First-principles data

1. Nb2AlC MAX phase [P63/mmc], -3% biaxial strain in the (10-10) plane: PBE density of states within about 0.2 eV of the Fermi energy 0.390 states/eV per atom
2. BaAu2S2 [I4/mmm, no. 139]: LDA density of states within about 0.2 eV of the Fermi energy 0.047 states/eV per atom
3. LuN [Fm-3m]: WC density of states within about 0.2 eV of the Fermi energy 0.041 states/eV per atom
4. Al [Fm-3m], +2% uniaxial strain along [001]: vdW-DF density of states within about 0.2 eV of the Fermi energy 0.425 states/eV per atom, average Fermi velocity 14.59 10⁵ m/s, direction-averaged Drude plasma frequency 12.50 eV, free-carrier plasma energy in the ab plane 12.40 eV, ω_p ∥ c 12.69 eV, product of resistivity and electron mean free path, averaged over directions 5.068 10⁻¹⁶ Ω m²; vs observed: unstrained Al (Fm-3m): plasma energy = 14.9 eV, plasma energy = 12.5 eV (Drude fit to optical data), plasma energy = 15 eV, product of resistivity and mean free path = 7.6 10⁻¹⁶ Ω m² (single crystal, by Fuchs' model, residual resistivity against thickness)
5. B1 TiC, -0.8% biaxial strain in the (001) plane: PBEsol density of states within about 0.2 eV of the Fermi energy 0.148 states/eV per atom, direction-averaged Drude plasma frequency 3.628 eV, free-carrier plasma energy in the ab plane 3.629 eV, ω_p ∥ c 3.627 eV, product of resistivity and electron mean free path, averaged over directions 22.98 10⁻¹⁶ Ω m², ρλ perpendicular to the c-axis 23.18 10⁻¹⁶ Ω m²
6. rocksalt ZrN, at 7.5 GPa: RPBE density of states within about 0.2 eV of the Fermi energy 0.328 states/eV per atom, average Fermi velocity 10.39 10⁵ m/s
7. fluorite-type AuIn2, -2% biaxial strain in the (001) plane: r²SCAN density of states within about 0.2 eV of the Fermi energy 0.322 states/eV per atom, average Fermi velocity 12.04 10⁵ m/s, average in-plane stress (σ_xx + σ_yy)/2 (tensile > 0) -1.603 GPa
8. CuAl4 [I4/m, no. 87]: PBEsol density of states within about 0.2 eV of the Fermi energy 0.356 states/eV per atom, direction-averaged Drude plasma frequency 9.804 eV, free-carrier plasma energy in the ab plane 9.416 eV, ω_p ∥ c 10.54 eV, product of resistivity and electron mean free path, averaged over directions 6.837 10⁻¹⁶ Ω m², ρλ perpendicular to the c-axis 7.410 10⁻¹⁶ Ω m²
9. fcc Ca [Fm-3m, no. 225]: r²SCAN+D3(BJ) (remark: doubtful: the average over energy may be far from the value at the Fermi level itself, and can even change the other way) density of states within about 0.2 eV of the Fermi energy 1.188 states/eV per atom
10. CsCl-type ScAg, at 5 GPa: PW91 density of states within about 0.2 eV of the Fermi energy 0.810 states/eV per atom, average Fermi velocity 4.515 10⁵ m/s
11. ZrRuNb2N4 [P-6m2], on the lattice of ZrTaNb2N4: r²SCAN (remark: doubtful) density of states within about 0.2 eV of the Fermi energy 0.527 states/eV per atom
12. Ag [Fm-3m], +0.75% biaxial strain in the (001) plane: PBEsol density of states within about 0.2 eV of the Fermi energy 0.264 states/eV per atom, average Fermi velocity 14.18 10⁵ m/s, direction-averaged Drude plasma frequency 9.175 eV, free-carrier plasma energy in the ab plane 9.174 eV, ω_p ∥ c 9.178 eV, product of resistivity and electron mean free path, averaged over directions 8.369 10⁻¹⁶ Ω m²; vs observed: unstrained Ag (Fm-3m): plasma energy = 9 eV, plasma energy = 8.9 eV (Drude fit to optical data)
13. delta′-NbN [P63/mmc]: PW91 density of states within about 0.2 eV of the Fermi energy 0.199 states/eV per atom, average Fermi velocity 4.700 10⁵ m/s
14. NbSiC2 [R3m, no. 160]: r²SCAN density of states within about 0.2 eV of the Fermi energy 0.440 states/eV per atom, average Fermi velocity 3.437 10⁵ m/s, direction-averaged Drude plasma frequency 3.749 eV, free-carrier plasma energy in the ab plane 3.792 eV, ω_p ∥ c 3.661 eV, product of resistivity and electron mean free path, averaged over directions 14.55 10⁻¹⁶ Ω m²
15. CoCu2Al [P4/mmm, no. 123]: PBEsol (remark: doubtful) density of states within about 0.2 eV of the Fermi energy 0.456 states/eV per atom
16. Pt2Si3 [P-3m1, no. 164]: PBEsol density of states within about 0.2 eV of the Fermi energy 0.433 states/eV per atom, direction-averaged Drude plasma frequency 6.828 eV, free-carrier plasma energy in the ab plane 7.219 eV, ω_p ∥ c 5.969 eV, product of resistivity and electron mean free path, averaged over directions 9.229 10⁻¹⁶ Ω m², ρλ perpendicular to the c-axis 8.443 10⁻¹⁶ Ω m²
17. γ-TiAl [P4/mmm, no. 123]: r²SCAN density of states within about 0.2 eV of the Fermi energy 0.781 states/eV per atom, average Fermi velocity 4.149 10⁵ m/s, direction-averaged Drude plasma frequency 5.009 eV, free-carrier plasma energy in the ab plane 5.207 eV, ω_p ∥ c 4.588 eV, product of resistivity and electron mean free path, averaged over directions 9.123 10⁻¹⁶ Ω m²
18. CsCl-type PdCa [Pm-3m]: r²SCAN density of states within about 0.2 eV of the Fermi energy 0.368 states/eV per atom, direction-averaged Drude plasma frequency 4.793 eV, product of resistivity and electron mean free path, averaged over directions 17.29 10⁻¹⁶ Ω m²
19. hexagonal close-packed Lu: PBEsol density of states within about 0.2 eV of the Fermi energy 1.634 states/eV per atom, average Fermi velocity 3.053 10⁵ m/s, Voigt–Reuss–Hill shear modulus 35.67 GPa, Young's modulus E in the Hill approximation 86.45 GPa, elastic modulus C11 99.46 GPa, elastic modulus C12 29.33 GPa; vs observed: shear modulus = 27.2 GPa (single crystal, Hill average of measured single-crystal constants), Young's modulus = 68.4 GPa (hcp, 300 K), C11 = 90.25 GPa (hcp, single crystal, 77.2 K), C12 = 32 GPa (hcp, single crystal, 300 K)
20. Ti2AlC MAX phase [P63/mmc], at 5 GPa: PBE density of states within about 0.2 eV of the Fermi energy 0.348 states/eV per atom
21. PtAl [I41/amd, no. 141]: PBEsol density of states within about 0.2 eV of the Fermi energy 0.194 states/eV per atom, average Fermi velocity 9.931 10⁵ m/s, direction-averaged Drude plasma frequency 5.987 eV, free-carrier plasma energy in the ab plane 6.581 eV, ω_p ∥ c 4.571 eV, product of resistivity and electron mean free path, averaged over directions 14.21 10⁻¹⁶ Ω m²
22. HgS [P63/mmc, no. 194]: PBE density of states within about 0.2 eV of the Fermi energy 0.216 states/eV per atom, average Fermi velocity 4.213 10⁵ m/s
23. rock-salt ScS [Fm-3m], at 2.5 GPa: TPSS density of states within about 0.2 eV of the Fermi energy 0.504 states/eV per atom, average Fermi velocity 7.566 10⁵ m/s
24. hexagonal PdTe: PW91 density of states within about 0.2 eV of the Fermi energy 0.501 states/eV per atom, average Fermi velocity 5.860 10⁵ m/s